Compound & Space group & System & Method & Remark & Result & measured \\
\hline
Ti$_{3}$S$_{5}$Se & R3 & - & BEEF-vdW & - & volume per atom 21.4 Å³/atom & - \\
SrCdO2 & P3121 & on the lattice of SrZnO2 & optB86b-vdW & - & calculated band gap 1.82 eV & - \\
Mg5Au & P4/mmm & - & optB88-vdW & - & volume per atom 21.2 Å³/atom & - \\
MnZnCl2 & C2/m & - & WC & - & volume per atom 20.5 Å³/atom & - \\
V$_{4}$CN$_{3}$ & P2/m & on the lattice of Nb4CN3 & HSE06 & - & calculated band gap 0.00 eV & - \\
Ca$_{2}$PtAu$_{5}$Al$_{4}$ & Cmmm & - & r²SCAN & doubtful: the cell and its end members may not have kept one structure & energy relative to the composition-weighted average of CaPt$_{3}$Al$_{2}$ and CaAu$_{3}$Al$_{2}$ in their P6/mmm forms 7.986 meV atom⁻¹ & - \\
Zn$_{2}$ScSn & P4/mmm & - & SOGGA & - & incompressibility 88 GPa & - \\
Hg$_{3}$Te$_{2}$Cl$_{2}$ & I2$_{1}$3 & - & r²SCAN & - & cell length a 9.458 Å; ρ 7.284 g/cm^3; mean nearest-neighbour (NN) spacing 2.788 Å & a = 9.326 Å, density 7.12 g/cm³ (powder) \\
YCuAl5 & P4/mmm & - & HSE06 & - & incompressibility 83 GPa & - \\
Rb$_{2}$AuBr & Cmcm & - & r2SCAN+SOC & - & volume per atom 39.2 Å³/atom & - \\
Cu$_{2}$HgSnSe$_{3}$Te & Cm & -1% biaxial strain in the (010) plane & r2SCAN+D3(BJ)-ATM & - & electronic density of states near the Fermi level (within about 0.2 eV) 0.059 states/eV per atom; strain energy E$_{s}$ 1.575 meV atom⁻¹; avg. in-plane stress (+ = tension) -0.975 GPa & - \\
Cs$_{2}$RbTlCl$_{4}$ & I4/mmm & +2% uniaxial strain along [001], other dimensions held & PBEsol & - & frequency of the lowest Γ-point optical mode (negative values denote imaginary frequencies) -50.59 cm-1 & - \\
Lu$_{2}$BiTe & R$\bar{3}$m & - & r²SCAN & - & E$_{f}$ -1.12 eV atom⁻¹ & - \\
ZnGeN$_{2}$ & R3m & - & vdW-DF-cx & - & volume per atom 11.6 Å³/atom & ZnGeN2 (Pna21): volume 11.40 Å³/atom (diffraction) \\
CaNi$_{2}$Sn$_{2}$O$_{7}$ & I4/mmm & - & LDA & not the ground state & electronic density of states near the Fermi level (within about 0.4 eV) 0.305 states/eV per atom; spin polarization ratio near the Fermi energy -33.48 %; largest on-site spin moment 1.365 μB & - \\
GaAl$_{2}$B$_{2}$N$_{5}$ & Cm & - & HSE06 & - & calculated band gap 4.28 eV & - \\
Li2O & P42/mnm & - & PBE0 & - & calculated band gap 5.93 eV & Li2O (Fm-3m): band gap 8.0 eV (single crystal) \\
CsY2TlSe4 & P-6m2 & - & HSE06 & - & calculated minimum direct energy gap 3.053 eV & - \\
NbPt$_{2}$Ni & C2/m & - & r²SCAN & - & volume per atom 14.6 Å³/atom & - \\
In$_{3}$GaSbPAs$_{2}$ & Cm & - & r²SCAN & - & frequency of the lowest Γ-point optical mode (negative values denote imaginary frequencies) 38.74 cm-1 & - \\
HfTiGe$_{4}$ & Amm2 & +2.4% biaxial strain in the (001) plane & HSE06 & - & calculated band gap 0.00 eV & - \\
Zn$_{4}$SSe$_{2}$Te & I$\bar{4}$2m & -2% uniaxial strain along [001] & PET-OMAD-S (machine-learned potential) & - & strain energy E$_{s}$ 1.220 meV atom⁻¹; σ$_{uniaxial}$ (tensile > 0) -0.835 GPa & - \\
Mg$_{2}$ZnSTe$_{2}$ & Imm2 & - & r²SCAN & - & effective mass of electrons 0.22 mₑ & - \\
NbPtGa & F$\bar{4}$3m & - & LDA & doubtful & m$_{h}$* (harmonic average over directions) 0.167 mₑ & - \\